At the DFT-HSE06 level, Bi3V3N8 (Pm) shows a calculated bandgap of 0.98 eV.
At the DFT-PBE level, PX-phase lead titanate shows a calculated bandgap of 2.34 eV.
According to rev-vdW-DF2, CuMg2GeO4 (Cm) has an electronic DOS in a window of about ±0.2 eV centered on the Fermi energy of 0.322 states/eV per atom.
According to DFT-PBE, Ga2YBN4 (Pm) has a density of 5.345 g/cm³, a mean NN distance of 1.816 Å, a unit-cell edge length a of 4.935 Å, a cell length b of 3.198 Å, a lattice constant c of 5.810 Å and a lattice angle β of the conventional cell of 90.11 deg.
According to DFT-r2SCAN, ordered PbS0.2Te0.8 (I4/mmm) has an electron effective mass m* of 0.23 mₑ.
At the PET-MAD-S 1.6 (machine-learned potential) level, Ga8CuY2 (P4/mmm) (+1% strain applied along the [100] axis) shows a volume per atom of 18.5 Å3/atom.
According to DFT-PBEsol, Pd2LaSi2 (I4/mmm) has a density of 7.598 g/cm³, a mean NN distance of 2.596 Å, a unit-cell edge length a of 4.246 Å, a lattice constant c of 9.890 Å and an average distance from the La site to its 16 nearest neighbors of 3.246 Å. Experiment gives it a = 4.284, c = 9.862 Å (ThCr2Si2-type tetragonal, powder X-ray diffraction).
According to MACE-MPA-0+D3(BJ) (machine-learned potential), magnesium metasilicate (R32) has an E_form of -2.87 eV/atom. When MgSiO3 (enstatite, Pbca) is measured, the formation enthalpy is -1547.8 kJ/mol (298 K).